Simulation summary

At the mBJ level, F2H2LiLu (space group R3m) (remark: doubtful) shows an orientationally averaged effective hole mass (harmonic average) of 3.889 m0. At the GGA-PBE level, SrBaHf2O6 (space group P4/mmm) (remark: doubtful: it includes the strain energy of another functional's geometry) shows an E_form of -3.4 eV atom⁻¹. At the HSE06@PBE level, marcasite-type As2Ru (+2% biaxial strain parallel to (001)) shows a computed band gap E_g of 1.0 eV. Experiment gives unstrained As2Ru (Pnnm) a band gap of 0.8 eV. According to GGA-PBEsol, a sheet of In2PBr (-1.2% biaxial strain in its plane) has a CBM depth below vacuum of 5.2 eV. At the GGA-PBE level, chalcopyrite CuGaSe2 (space group I-42d) (+1.5% (001) biaxial strain, out-of-plane dimension fixed) (remark: without LO-TO splitting) shows a highest-frequency Γ mode without LO–TO splitting of 219 1/cm. When unstrained CuGaSe2 (I-42d) is measured, the highest zone-centre phonon is 257 cm⁻¹ (polarised infrared reflectivity). At the GGA-PBEsol level, SnSi5C2Ge4 (space group Pm) (-1% biaxial strain in the (001) plane) shows a computed band gap E_g of 0.0 eV. According to PBEsol+D3(BJ), a sheet of Bi2Se2Te (-1.5% biaxial strain in its plane) has a computed band gap E_g of 1.3 eV. At the EAM (force field) level, W3Mo (space group C2/m) (R-3m order) shows a relative energy vs. P2/m ordering of 0.377 meV per atom. According to BLYP, CrNb3S6 (space group P6322) has a DOS near E_F (about ±0.4 eV) of 0.260 states/eV per atom, a spin polarization near E_F of 41.93 % and a largest local magnetic moment (spin contribution) of 2.690 μ_B. According to GGA-PBEsol, Zr2GeSiO8 (space group I-4) has a V/N of 10 A^3/atom. According to GGA-PBEsol, zinc-blende BeSe has a bulk modulus of 80 GPa. In experiments on it, the bulk modulus is 92.2 GPa. According to HSE06@PBE, cubic BaO3Zr (space group Pm-3m) (starting from the Amm2 structure) has a computed band gap E_g of 5.0 eV. Experiment gives it a band gap of 5.3 eV (cubic perovskite). According to GGA-PBE, Co2NiSi6 (space group Cmmm) has a DOS near E_F (about ±0.4 eV) of 0.271 states/eV per atom and a relative energy vs. I4/mmm ordering of -3.017 meV per atom. At the r²SCAN level, an atomically thin sheet of MoTe2 (uniaxial strain of +1.6% in the sheet plane, transverse to the shortest primitive vector, no Poisson relaxation) shows a CBM depth below vacuum of 4.0 eV. At the GGA-PBE level, a sheet of HfNbS4 (-1.2% uniaxial strain along a shortest lattice vector) shows a work function of 5.4 eV. According to GGA-PBE, CHf3Mo3N5 (space group P2/m) has an E_form of -1.0 eV atom⁻¹.